Computed values

We ran HSE06@PBE on MgZn$_{3}$O$_{4}$(010) surface in Amm2 (thickness t = 11.7 Å) (remark: doubtful: the k-points may have missed a band edge, or a crossing of bands) and found that its calculated minimum direct band gap is 0.243 eV. In experiments on MgZn3O4 (alloy, P63mc), the band gap is 3.83 eV (film, optical absorption).
When an atomically thin sheet of WMoS$_{3}$Se in Cm (1 layer thick) is calculated with PBE+D3(BJ), the calculated minimum direct band gap is 1.769 eV.